First-principles data

rhombohedral Ag5Sn in R32, No. 155, under biaxial strain of +1.2% in the (10-10) plane by DFT (PBEsol) → N(E) within ~0.2 eV of E_F 0.262 states/eV per atom, strain-induced change in total energy 2.118 meV atom⁻¹, mean biaxial stress (tension positive) 1.670 GPa
tetragonal GdTeSe2O in P4/nmm, No. 129, +3.6% shear, axes [100] and [001] by DFT (PBEsol) → N(E) within ~0.2 eV of E_F 0.141 states/eV per atom, spin polarization near E_F 0.47 %, maximum spin magnetic moment on a single atom 6.854 μ_B, strain-induced change in total energy 1.548 meV atom⁻¹, τ 0.643 GPa
cubic ZrRuRhGa in F-43m, No. 216 by r²SCAN-L → N(E) within ~0.2 eV of E_F 0.101 states/eV per atom
tetragonal BaMgAg in P4/nmm, No. 129 by optB86b-vdW → N(E) within ~0.2 eV of E_F 0.819 states/eV per atom
tetragonal CrO in P42/mmc, No. 131 by DFT (PBEsol) (remark: not the ground state) → N(E) within ~0.2 eV of E_F 0.596 states/eV per atom, mean Fermi speed 2.762 10⁵ m/s, spin polarization near E_F 42.54 %, maximum spin magnetic moment on a single atom 2.885 μ_B
MoPt2-type VNi2, +3% strain along the [001] axis, no transverse cell relaxation by DFT (PBEsol) → N(E) within ~0.2 eV of E_F 0.855 states/eV per atom, mean Fermi speed 3.458 10⁵ m/s, strain-induced change in total energy 11.91 meV atom⁻¹, tension-positive uniaxial stress 11.08 GPa
trigonal Sn2TiTe6 in P-3m1, No. 164 by optB88-vdW → N(E) within ~0.2 eV of E_F 0.505 states/eV per atom
tetragonal NbNi6Ga in P4/mmm, No. 123 by DFT (PBEsol) → N(E) within ~0.2 eV of E_F 0.220 states/eV per atom, modulus of rigidity (Hill average) 105.2 GPa, polycrystalline Young's modulus (Hill) 272.3 GPa, elastic stiffness c11 322.0 GPa, elastic stiffness c12 168.8 GPa, elastic stiffness c13 173.6 GPa
tetragonal YNiP2 in I-4m2, No. 119 by DFT (PBEsol) → N(E) within ~0.2 eV of E_F 0.315 states/eV per atom, mean Fermi speed 6.051 10⁵ m/s, modulus of rigidity (Hill average) 86.18 GPa, polycrystalline Young's modulus (Hill) 212.8 GPa, elastic stiffness c11 226.0 GPa, elastic stiffness c12 91.77 GPa
orthorhombic Sr2Ag in Pnnm, No. 58, at a pressure of 4 GPa by HSE06 hybrid DFT (remark: doubtful: the k-mesh, or the interpolation on it, may be too coarse) → N(E) within ~0.2 eV of E_F 0.627 states/eV per atom
D022 VAl3 by OFR2 → N(E) within ~0.2 eV of E_F 0.223 states/eV per atom, mean Fermi speed 2.005 10⁵ m/s
RuO2 in P42/mnm, +3% biaxial strain in the (110) plane, other dimensions held by MS1 → N(E) within ~0.2 eV of E_F 0.434 states/eV per atom, strain-induced change in total energy 38.17 meV atom⁻¹, mean biaxial stress (tension positive) 18.72 GPa
orthorhombic Ta3PtB4 in Pmmm, No. 47 by r²SCAN+SOC → N(E) within ~0.2 eV of E_F 0.372 states/eV per atom
tetragonal Ti3O4 in I4/mmm, No. 139 by rVV10 → N(E) within ~0.2 eV of E_F 0.332 states/eV per atom
tetragonal Ca2RuRhGe2 in P-4m2, No. 115, fixed Sr2RuRhGe2 cell by HSE06 hybrid DFT → N(E) within ~0.2 eV of E_F 0.487 states/eV per atom
hexagonal Ba3La in P-6m2, No. 187 by HISS → N(E) within ~0.2 eV of E_F 1.405 states/eV per atom, mean Fermi speed 1.913 10⁵ m/s
cubic V6CoPd in Pm-3, No. 200 by HSE06 hybrid DFT → N(E) within ~0.2 eV of E_F 0.887 states/eV per atom
tetragonal AlHfPd2 in P4/mmm, No. 123, fixed MgHfPd2 cell by r2SCAN meta-GGA → N(E) within ~0.2 eV of E_F 0.633 states/eV per atom, mean Fermi speed 5.335 10⁵ m/s, Drude plasma energy ħω_p averaged over directions 5.653 eV, free-carrier plasma energy in the ab plane 5.719 eV, c-axis unscreened plasma energy 5.517 eV, orientation-averaged ρλ product 9.486 10⁻¹⁶ Ω m²
cubic BaSr in Pm-3m, No. 221 by SCAN → N(E) within ~0.2 eV of E_F 1.415 states/eV per atom, mean Fermi speed 2.723 10⁵ m/s
orthorhombic InGa2NAs2 in Imm2, No. 44 by DFT (PBEsol) → N(E) within ~0.2 eV of E_F 0.092 states/eV per atom
rhombohedral SnSe2 in R3m, No. 160 by r2SCAN meta-GGA → N(E) within ~0.2 eV of E_F 0.249 states/eV per atom, mean Fermi speed 4.346 10⁵ m/s
hexagonal AuAl6Si2 in P-62m, No. 189 by rSCAN (remark: doubtful) → N(E) within ~0.2 eV of E_F 0.323 states/eV per atom
cubic NbVTa2 in Fm-3m, No. 225, fixed NbVMo2 cell by OFR2 → N(E) within ~0.2 eV of E_F 1.389 states/eV per atom, mean Fermi speed 4.969 10⁵ m/s
YScAl6 in P-6m2 by r2SCAN meta-GGA → N(E) within ~0.2 eV of E_F 0.346 states/eV per atom
InAl5 in Pmmm by HSE06 hybrid DFT (remark: doubtful) → N(E) within ~0.2 eV of E_F 0.363 states/eV per atom
hexagonal TaPdS2 in P-6m2, No. 187 by AM05 → N(E) within ~0.2 eV of E_F 0.518 states/eV per atom, mean Fermi speed 3.513 10⁵ m/s
InAl2 in R-3m by LDA+SOC → N(E) within ~0.2 eV of E_F 0.383 states/eV per atom
Sr2Cr2OSe2F2 in I4/mmm, at 12 GPa by r2SCAN meta-GGA → N(E) within ~0.2 eV of E_F 0.216 states/eV per atom, spin polarization near E_F 84.15 %, maximum spin magnetic moment on a single atom 3.236 μ_B
hexagonal NiCu2Sn2 in P-6m2, No. 187, fixed PdCu2Sn2 cell by AM05 → N(E) within ~0.2 eV of E_F 0.325 states/eV per atom
L12 Mn3Ge in Pm-3m, -1% biaxial strain in the (001) plane by LAK → N(E) within ~0.2 eV of E_F 0.981 states/eV per atom, mean Fermi speed 3.702 10⁵ m/s, spin polarization near E_F -62.58 %, maximum spin magnetic moment on a single atom 3.895 μ_B; vs measured: unstrained Mn3Ge (Pm-3m): ordered moment 0.87 μB (powder, for Mn, saturation magnetisation per Mn)
tetragonal TiIrAgAl6 in P4mm, No. 99, fixed TiIrCuAl6 cell by HISS → N(E) within ~0.2 eV of E_F 0.288 states/eV per atom
orthorhombic NiAuIn in Imma, No. 74, +3% strain along the [010] axis, no transverse cell relaxation by HISS+SOC → N(E) within ~0.2 eV of E_F 0.319 states/eV per atom, strain-induced change in total energy 6.515 meV atom⁻¹, tension-positive uniaxial stress 3.781 GPa